Computed values

## Na3HgF6 [R3]
optPBE-vdW results
volume per atom: 15.0 Å^3/atom

## Ta4AlGe [I422]
DFT (r2SCAN) results
volume per atom: 16.8 Å^3/atom

## trigonal lithium indium telluride (LiInTe2) [P-3m1], +1.5% uniaxial strain along [11-20]
r2SCAN+rVV10 results
volume per atom: 26.9 Å^3/atom

## ScPtPd2 [P4/mmm]
HSEsol+SOC results
volume per atom: 15.3 Å^3/atom

## trigonal BiYO2S [P3m1]
r2SCAN+rVV10 results
volume per atom: 17.3 Å^3/atom

## CsCl-type LiPd
DFT-PBEsol results
volume per atom: 12.7 Å^3/atom
measured: volume 13.19 Å³/atom (diffraction)

## tetragonal PdNi3Nb4Hf4 [I4mm]
DFT (r2SCAN) results
volume per atom: 17.1 Å^3/atom

## cubic InZnSc [F-43m]
SevenNet-l3i5 (machine-learned potential) results
volume per atom: 22.0 Å^3/atom

## tetragonal Cu2BaSb2 [P4/nmm]
PET-OMat-S (machine-learned potential) results
volume per atom: 24.0 Å^3/atom

## orthorhombic ordered In0.8Ga0.2P0.8Sb0.2 [Imm2]
optB88-vdW results
volume per atom: 27.0 Å^3/atom

## trigonal PdCo5 [P-3m1], at 15 GPa
DFT (r2SCAN) results
volume per atom: 10.9 Å^3/atom

## rhombohedral BiAsSe3 [R3m], at 1 GPa
r2SCAN+rVV10 results
volume per atom: 25.3 Å^3/atom

## CuBC4N4 [P-43m], -2.4% biaxial strain in the (001) plane
DFT-PBEsol results
volume per atom: 15.4 Å^3/atom

## orthorhombic Ag3NbTa [Cmcm]
DFT-PBEsol results
volume per atom: 16.8 Å^3/atom

## Cs3RbAu2Sb2 [Pm]
DFT (r2SCAN) results
volume per atom: 41.6 Å^3/atom

## Tl3VSe4 [I-43m], +4.5% biaxial strain in the (111) plane
DFT-PBEsol results
volume per atom: 29.2 Å^3/atom

## tetragonal Co2NiGeSi2 [P4mm]
PET-OMat-S (machine-learned potential) results
volume per atom: 11.8 Å^3/atom

## monoclinic AuK5I4 [C2/m]
DFT-PBEsol results
volume per atom: 41.7 Å^3/atom

## rhombohedral LaOH [R-3m]
hybrid DFT (HSE06) results
volume per atom: 15.6 Å^3/atom

## tetragonal ZnAg3La4 [P4/mmm], at 4 GPa
PET-OMAD-S (machine-learned potential) results
remark: doubtful: it relaxed to a cell whose proportions differ from the given one's by over 8%
volume per atom: 24.4 Å^3/atom

## In4GaP2Sb3 [R3m], +2% biaxial strain in the (0001) plane
DFT-PBEsol results
volume per atom: 30.4 Å^3/atom

## WMoSi2 [Imm2]
HISS results
volume per atom: 14.4 Å^3/atom

## triclinic SnZrTiWS8 [P-1]
GFN1-xTB (tight binding) results
volume per atom: 19.9 Å^3/atom

## orthorhombic SnPb2SSe2 [Fmm2]
rev-vdW-DF2 results
volume per atom: 27.6 Å^3/atom